Computed values

- gamma′-Co3Ti, point defect Hf_Ti, substitution level 1/8: r2SCAN+rVV10 (remark: doubtful) electronic DOS in a window of about ±0.4 eV centered on the Fermi energy 0.747 states/eV per atom, degree of spin polarisation around EF -87.68 %, M_tot per cell 23.1 μ_B, maximum local spin moment 1.361 μ_B
- O4Pb3 (No. 55): HSE optical transition energy (median) 6.611 eV
- Mo2N3Ta (No. 162), (10-10) facet, 12.9-Å-thick slab: HSEsol electronic DOS in a window of about ±0.2 eV centered on the Fermi energy 0.336 states/eV per atom
- K3Mn2O8 (No. 166), neutral point defect V_Mn, simulation box of 26 atoms: r²SCAN electronic DOS in a window of about ±0.4 eV centered on the Fermi energy 0.384 states/eV per atom, degree of spin polarisation around EF 47.40 %, M_tot per cell 6.999 μ_B, maximum local spin moment 1.515 μ_B
- HMgNa3O8P2 (No. 2), neutral point defect V_P, simulation box of 45 atoms: HSE (remark: doubtful) theoretical widest gap in the density of states around EF 3.419 eV
- HfS4V (No. 164), point defect Ga_V, substitution level 1/6: r2SCAN+D3(BJ) energy of substitution 1.72 eV
- AuCu2GeTe4 (I-42m), neutral Ge interstitial, 32-atom cell, from the pure elements: r²SCAN defect formation enthalpy ΔHf 0.84 eV
- chalcopyrite P2SnZn: evGW@r2SCAN theoretical widest gap in the density of states around EF 1.583 eV, theoretical HOMO-LUMO energy gap ΔEHL 1.583 eV; vs experimental value: band gap 1.68 eV